How well do first-principles methods describe C14H14CuN4O6 (P-1)?

Volume: calculated: r²SCAN+rVV10 9.72 Å³/atom | lab: 10.38 Å³/atom (200 K, diffraction)